Crystal  Space group  Case  experimental value  Method  Remark  Highest-frequency Γ mode without LO–TO splitting [1/cm]
HfNb₂O₄  I4₁/amd  cell parameters taken from HfV₂O₄  -  GGA-PBEsol  without LO-TO splitting  765
ZrCoZn  Cmcm  -  -  MACE-MPA-0 (machine-learned potential)  without LO-TO splitting  231
BeZnSe₂  I4̄2d  -  -  GGA-PBEsol  without LO-TO splitting  523
HfTiNbAu  P4mm  -  -  PET-OMat-S (machine-learned potential)  without LO-TO splitting  243
W₃Mn  Fm3̄m  -  -  SevenNet-l3i5 (machine-learned potential)  without LO-TO splitting  161
MgBi2F8  C2/m  -  -  GGA-PBEsol  without LO-TO splitting  521
NiAl  Pmmn  -  -  GGA-PBEsol  without LO-TO splitting  363
ordered CdS₀.₂Te₀.₈  Imm2  -  -  r²SCAN  without LO-TO splitting  258
Cu₂GeS₃  Imm2  -  -  CHGNet 0.3.0 (machine-learned potential)  without LO-TO splitting  284
hexagonal Sb₂Te  -  +0.8% [11̄00] uniaxial strain  Sb2Te (P-3m1): highest zone-centre phonon = 162 cm⁻¹ (film, Raman at room temperature)  r2SCAN+D3(BJ)  without LO-TO splitting  175
HfTaNb₂N₄  P4mm  -  -  PET-OMat-S (machine-learned potential)  without LO-TO splitting  578
Ta3Mn3Ir3Al2Tl  Imm2  -2.25% biaxial strain in the (001) plane, other dimensions held  -  GGA-PBEsol  without LO-TO splitting  353